Calculated properties

Compound, Symmetry, Case, observed, Method, Remark, Result
GaAgMg2Ba, "I4mm, tetragonal", -, -, PBEsol, without LO-TO splitting, top optical phonon 225 cm⁻¹
Fe6SiGe2, "P31m, trigonal", "V_Fe^{0} center (13-fold site), 27 atoms per supercell, pure elements as reference", -, MS-B86bl, doubtful: it includes the strain energy of another functional's geometry, defect formation energy 1.26 eV
D88 Zr5Si3, -, "Cr_Zr center (8-fold site), 10% Cr doping", -, r²SCAN+SOC, -, density of states within about 0.4 eV of the Fermi level 0.499 states/eV per atom
Ni5Ir, "Cm, monoclinic", -, -, PBEsol, -, density of states within about 0.2 eV of the Fermi level 1.687 states/eV per atom; spin polarisation near the Fermi level -59.49 %; shear modulus (Hill average) 94.41 GPa; Young's modulus (Hill average) 251.3 GPa; largest spin moment on one atom 0.769 μB; Poisson's ratio (Hill average) 0.331
TaYO4, "I41/amd, tetragonal", -, "TaYO4 (M' monoclinic, P2/c): formation enthalpy -2067 kJ/mol (powder, 298 K, oxide melt solution calorimetry with literature oxide enthalpies)", MACE-MPA-0 (machine-learned potential), -, energy of formation -3.32 eV per atom
RhMnP, "P31m, trigonal", -, -, PBEsol, -, lattice constant a 6.142 Å; lattice constant c 3.511 Å
Pt2Zr2Sr, "I4/mmm, tetragonal", "O_i^{0} center, supercell size: 25 atoms", -, r²SCAN, -, density of states within about 0.4 eV of the Fermi level 0.527 states/eV per atom
Ni5CoRh4, "C2/m, monoclinic", "(110) surface plane, 10.5 Å thick", -, r²SCAN, -, mean distance to the nearest neighbour 2.482 Å; distance between the film's outermost nuclei 9.721 Å; shortest distance between two atoms 2.400 Å
Hf3Ge3N8, "C2, monoclinic", "Ga_Ge center (site 1 of 2), 1 in every 6 substituted", -, r²SCAN, -, substitution energy 0.41 eV
Mo3V, "Fm-3m, cubic", -, -, HISS, -, theoretical band gap 0.00 eV
AlPtCa, -, "thin film exposing the (100) face, thickness t ≈ 7 Å", -, PBEsol, -, work function 4.23 eV
Zn5ScMg4, "P4/mmm, tetragonal", -, -, HSE06, doubtful, density of states within about 0.2 eV of the Fermi level 0.304 states/eV per atom
Li2CaAg2P2, R-3m, "(11-20) surface, 10.6 Å film", -, r²SCAN, -, electron affinity 3.89 eV
delta-Pd2Al3, P-3m1, "(10-10) surface, 10.9 Å film", -, r²SCAN, -, surface energy 1.94 J/m²
ZnPd5, "P-62m, hexagonal", "(10-10) surface plane, 12.3 Å thick", -, LDA, doubtful: it includes the strain energy of another functional's geometry, surface energy 2.33 J/m²
Rh3ScY2, "Cmmm, orthorhombic", "(100) surface plane, 9.4 Å thick", -, vdW-DF3-opt1, doubtful, density of states within about 0.2 eV of the Fermi level 0.646 states/eV per atom
Ta2BaO6, "P4/mmm, tetragonal", "V_O^{0} center (4-fold site), 36 atoms per supercell, pure elements as reference", -, r²SCAN, -, defect formation energy 6.64 eV
Au4Nb, "I4/m, tetragonal", -, -, LDA, "doubtful: the average over energy may be far from the value at the Fermi level itself, and can even change the other way", density of states within about 0.4 eV of the Fermi level 0.774 states/eV per atom
MnSeO4, Pnma, -, "ordered moment 5 μB (CuSO4 type, for Mn, neutron diffraction)", HSE06, not the ground state, theoretical widest gap near the Fermi level 3.171 eV; theoretical gap between filled and empty levels 3.171 eV; largest spin moment on one atom 4.402 μB
CuMn2As2O8, "P-1, triclinic", "(001) surface plane, 12.3 Å thick", -, r²SCAN+rVV10, -, largest spin moment on one atom 4.307 μB
Zr2Hf2S5Te3, "P1, triclinic", -, -, LDA, -, density of states within about 0.4 eV of the Fermi level 0.232 states/eV per atom
MgP2H10O10, "P-1, triclinic", -, -, DD-PBE0, -, theoretical widest gap near the Fermi level 9.503 eV; theoretical gap between filled and empty levels 9.503 eV
Cu4Pb3BaTe8, "I4mm, tetragonal", -, -, r²SCAN, -, volume 29.9 Å³ per atom
CdCu2GeSSe3, "P1, triclinic", "Hg_Cd center, 1 in every 5 substituted", -, PBEsol, -, substitution energy 0.70 eV